At the r2SCAN+rVV10 level, AlP3O9 in Cc shows an average volume per atom of 11.5 Å³ per atom. When AlP3O9 (P21/c) is measured, the volume is 13.98 Å³/atom (296 K, diffraction).
At the r²SCAN level, the (10-11) surface of TiTa2Fe8Al in P3m1 shows a surface formation energy of 2.65 J/m².
According to r²SCAN, Y2ZrN3 in P-3m1 has an average volume per atom of 13.6 Å³ per atom.
According to r²SCAN, the (112) facet of ScPd15Pb4 in P4/mmm has a surface formation energy of 1.36 J/m².
At the r²SCAN level, CeMgGa in P-62m shows a formation energy of -0.49 eV/atom.
At the r²SCAN level, Ba2Sr2As2O in I4/mmm shows a magnetization M of 0.00 μB/atom.
According to r2SCAN+rVV10, BaRh2Ge4S6 in Pbca has a shear modulus G of 52 GPa and a modulus of elasticity in tension of 129 GPa.
According to AFQMC on cohesion (with the RPA's size correction), Cs2LiTlF6 in Fm-3m has an AFQMC atomization energy per atom of 3.731 eV/atom and a relative correlation contribution to the cohesive energy of 35 %.
At the r²SCAN level, Sr2NiIrO6 in I4/m shows a magnetization M of 0.00 μB/atom.
At the HSE06 level, K2Na4Co2O5 in P42/mnm shows a calculated minimum direct band gap of 3.31 eV.
According to r²SCAN, K2SrF4 in I-42d has a magnetization M of 0.00 μB/atom.
According to PET-OMat, MnAl3 in P-6m2 (temperature: 1000) has a spread in axial thermal expansivity (largest minus smallest) from 300 to 1000 K, by molecular dynamics with a foundation-model potential of 6.7 ×10⁻⁶ K⁻¹.